{"formula": "Al2RbCsCl6", "sg": "F-43m", "xc": "PET-OMat-S (machine-learned potential)", "E_form [eV per atom]": -1.67}
{"formula": "ordered Hf0.25Zr0.75O2", "sg": "C2/m", "case": "at 8 gigapascals", "xc": "PET-MAD-S 1.6 (machine-learned potential)", "mean atomic volume [Å3/atom]": 10.6}
{"formula": "Mo2VTaP4", "sg": "Pmm2", "xc": "LDA", "density of states within about 0.2 eV of the Fermi energy [states/eV per atom]": 0.460}
{"formula": "ordered W0.5Mo0.5Ru3", "sg": "P-6m2", "case": "biaxially strained by +1% in the (0001) plane", "xc": "PBEsol", "lattice strain perpendicular to the (0001) planes [%]": -0.627}
{"formula": "zinc blende ZnSe", "sg": "F-43m", "xc": "LDA", "mean atomic volume [Å3/atom]": 21.6, "expt.": "volume 22.55 Å³/atom (diffraction)"}
{"formula": "CuLuAsI", "sg": "P3m1", "xc": "PBEsol", "directionally averaged hole effective mass (harmonic mean) [m_e]": 0.730}
{"formula": "κ-Al2O3", "xc": "HSE06", "calculated band gap Eg [eV]": 7.01, "expt.": "Al2O3 (hR10, R-3c): band gap 8.7 eV (ceramic, >99% purity)"}
{"formula": "Sr2HfTiO6", "sg": "I4/m", "xc": "SevenNet-l3i5+D3(BJ) (machine-learned potential)", "mean atomic volume [Å3/atom]": 12.8}
{"formula": "cubic perovskite SnBaO3", "case": "-0.5% strain applied along the [001] axis", "xc": "CHGNet 0.3.0+D3(BJ) (machine-learned potential)", "mean atomic volume [Å3/atom]": 14.4, "expt.": "unstrained SnBaO3 (Pm-3m): volume 13.87 Å³/atom (diffraction)"}
{"formula": "Hg3MgS3Se", "sg": "Pm", "xc": "PET-MAD-S 1.6 (machine-learned potential)", "mean atomic volume [Å3/atom]": 26.1}
{"formula": "VHfSe2Te2", "case": "atomically thin sheet", "xc": "PBE", "density of states within about 0.2 eV of the Fermi energy [states/eV per atom]": 0.478, "spin polarization near EF [%]": 64.19, "largest single-site spin moment (m_max) [Bohr magnetons]": 1.365}
{"formula": "ordered Mg0.5Zn0.5O", "sg": "Cm", "case": "+1.2% strain applied along the [010] axis", "xc": "r2SCAN", "energy relative to the unstrained structure [meV per atom]": 0.612, "uniaxial stress (tension positive) [GPa]": 1.430}
{"formula": "ordered Mg0.5Hg0.5O", "sg": "P3m1", "xc": "SevenNet-l3i5 (machine-learned potential)", "Hill shear modulus [GPa]": 27.11, "aggregate Young's modulus Y (VRH) [GPa]": 74.21, "elastic stiffness constant C11 [GPa]": 125.0, "elastic stiffness constant C12 [GPa]": 74.00, "elastic stiffness constant C13 [GPa]": 69.48, "elastic stiffness constant C33 [GPa]": 180.3}
{"formula": "alpha-GeTe", "sg": "R3m", "xc": "HSE06@PBE", "remark": "doubtful: the step to a band edge, which was taken from another method's bands, may not hold here", "calculated band gap Eg [eV]": 0.65, "expt.": "optical gap 0.5 eV"}
{"formula": "SnZrSe4", "sg": "P-3m1", "case": "using the ZrSnS4 cell parameters", "xc": "rVV10", "lowest zone-center optical phonon frequency (negative if imaginary) [cm^-1]": 36.58}
{"formula": "TiCrN2", "sg": "P4/mmm", "case": "+1.2% biaxial strain in the (110) plane", "xc": "MACE-MPA-0 (machine-learned potential)", "energy relative to the unstrained structure [meV per atom]": 3.167, "direction-averaged in-plane stress σip (positive for tension) [GPa]": 4.600}